At the DFT-LDA level, IrNiGeSi(110) surface [Pmm2, no. 25] (6.8-Å-thick slab) shows an average DOS within approximately ±0.2 eV of the Fermi level of 0.437 states/eV per atom.
At the GGA-PBEsol level, CuPt-ordered InGaAs2 [R3m] shows an a-axis length of 4.155 Å and a unit-cell parameter c of 20.43 Å.
According to GGA-PBEsol, the (10-10) facet of PdNi intermetallic [P-3m1, no. 164] (4.6-Å-thick slab) has a mean nearest-neighbour distance of 2.445 Å, a distance between the top and bottom atomic planes of the slab of 3.151 Å and a smallest interatomic separation of 2.373 Å.
According to GFN1-xTB (tight binding), NbW3S4Se4 [P3m1, no. 156] has an average DOS within approximately ±0.4 eV of the Fermi level of 0.292 states/eV per atom.
According to DFT-LDA, the (11-20) facet of FePd intermetallic [R-3m, no. 166] (5.4-Å-thick slab) has a work function Φ of 4.62 eV.
According to GGA-PBEsol, indium gallium aluminum oxide (InGa2AlO6) [R3, no. 146] has a theoretical widest band gap in the vicinity of the Fermi level of 2.609 eV and a theoretical E_gap (HOMO-LUMO) of 2.609 eV.
According to r²SCAN, the (100) surface of marcasite-type FeSe2 [Pnnm] (16.5 Å film) has a theoretical band gap Eg of 0.00 eV. In the lab, bulk FeSe2 (Pnnm) shows a band gap of 0.9 eV.
At the r²SCAN level, a (100) thin film of titanium niobium oxide (TiNbO4) (~13 Å slab cut parallel to {110} of the tetragonal parent structure, with Se occupying the outermost O sites) shows an average DOS within approximately ±0.2 eV of the Fermi level of 0.352 states/eV per atom, a spin polarisation of the electronic states near the Fermi level of 40.58 % and a maximum atom-resolved spin moment of 0.229 μB.
According to PET-MAD-S 1.6 (machine-learned potential), Sb substituting for Sn in BeSnAs2 [R3m] (1 in 7) has a substitutional energy of 0.95 eV.
At the PET-OMAD-S (machine-learned potential) level, cubic CsPbBr3 [Pm-3m] shows a volume of 40.5 Å^3/atom. In experiments on it, the volume is 40.45 Å³/atom (diffraction).
At the r²SCAN level, GaAlPSb(11-20) surface [P3m1, no. 156] (4.1-Å-thick slab) shows an ionization potential (IP) of 5.69 eV.
According to GGA-PBE, AuFeSe2 [R3m] has an a-axis length of 4.115 Å, a unit-cell parameter c of 19.84 Å, a calculated density of 7.036 g/cm³, a mean nearest-neighbour distance of 2.431 Å and a smallest interatomic separation of 2.337 Å.
At the GGA-PBEsol level, calcium hafnium zirconium telluride (Ca2HfZrTe6) [P21/c, no. 14] (remark: doubtful: the gap is so narrow that the bands may be crossed or inverted) shows a theoretical band gap Eg of 0.12 eV.
At the HSE06@PBE level, α-MoCl3 [C2/m, no. 12] shows a maximum atom-resolved spin moment of 0.779 μB.
According to GGA-PBEsol, V2CN [P4/mmm, no. 123] has an average DOS within approximately ±0.2 eV of the Fermi level of 0.663 states/eV per atom and an average Fermi velocity of 4.497 10⁵ m/s.
At the GGA-PBE level, SnHf2SiO8 [Pmmm] shows an incompressibility of 209 GPa.
At the r2SCAN+D3(BJ) level, the (11-20) facet of lithium arsenide (Li3As) [P6/mmm, no. 191] (11.3-Å-thick slab) shows an ionization potential (IP) of 4.10 eV.
At the PBE+D3(BJ) level, an isolated sheet of alpha-SnO [P4/nmm, no. 129] (3-layer stack) shows an ionization potential (IP) of 4.31 eV. When SnO (P4/nmm) is measured, the ionisation energy is 4.65 eV (film, p-type, measured in air, photoelectron spectroscopy in air).
According to DFT-LDA, Cd substituting for Al in ZrAlB4 [Pmmm] (under +1% of biaxial strain in the (001) plane ({10-10} on the underlying hexagonal axes), 25% Cd) has an average DOS within approximately ±0.4 eV of the Fermi level of 0.166 states/eV per atom.
At the PBE0 level, Y substituting for Zr in ZrO2 [P42/nmc] (1 in 8) (remark: doubtful: the moment doesn't fit the electron count, so bands are partly filled on this k-mesh) shows a theoretical E_gap (HOMO-LUMO) of 0.000 eV, a net spin magnetization integrated over the cell of 0.502 μB and a maximum atom-resolved spin moment of 0.043 μB.
According to GGA-PBE, a neutral hydrogen interstitial defect (H_i) in aluminum gallium nitride (AlGaN2) [P3m1, no. 156] (calculated in a cell of 36 atoms) (remark: doubtful) has a net spin magnetization integrated over the cell of 0.926 μB.
According to PET-MAD-S 1.6 (machine-learned potential), Zr substituting for Ta in TiTaNb2N4 [P3m1] (1 in 4) has a substitutional energy of -1.11 eV.
At the HSE06@PBE level, Cd4S3Se [P-43m] shows a theoretical widest band gap in the vicinity of the Fermi level of 1.710 eV and a theoretical E_gap (HOMO-LUMO) of 1.710 eV.
According to RPBE+SOC, the (010) facet of V3Ga intermetallic [Cmmm, no. 65] (4.2-Å-thick slab) has an average DOS within approximately ±0.2 eV of the Fermi level of 1.108 states/eV per atom.
According to GGA-PBE, Zn2SSe [R3m, no. 160] has an a-axis length of 3.947 Å, a unit-cell parameter c of 19.36 Å, a calculated density of 4.611 g/cm³, a mean nearest-neighbour distance of 2.387 Å and a smallest interatomic separation of 2.353 Å.
According to SevenNet-0 (machine-learned potential), the (110) facet of YVRu2 intermetallic [P4/mmm, no. 123] (6.5-Å-thick slab) has a surface energy per unit area of 1.29 J/m².
According to GGA-PBE, the (110) surface of SrCu2N2 [P2/m] (7.5 Å film) has a work function Φ of 3.53 eV.
According to DFT-LDA, Zn substituting for Al (site 5 of 6) in Al6PAs5 [Pm] (1 in 12) has a theoretical widest band gap in the vicinity of the Fermi level of 1.286 eV and a theoretical E_gap (HOMO-LUMO) of 0.000 eV.
At the LAK level, Bi substituting for Si in FeB-type TiSi [Pnma] (25% Bi) shows an average DOS within approximately ±0.4 eV of the Fermi level of 0.471 states/eV per atom.
According to GGA-PBEsol, cubic SrCl2(111) surface (16.0-Å-thick slab) has a mean nearest-neighbour distance of 2.990 Å and a distance between the top and bottom atomic planes of the slab of 14.15 Å.
At the rev-vdW-DF2 level, TiSnS4 [P2/m] shows an average DOS within approximately ±0.2 eV of the Fermi level of 0.193 states/eV per atom.
According to GGA-PBE, the (0001) surface of corundum-type In2O3 [R-3c] (7.3 Å film) has an electron affinity χ of 5.17 eV. When In2O3 (Ia-3) is measured, the electron affinity is 4.5 eV.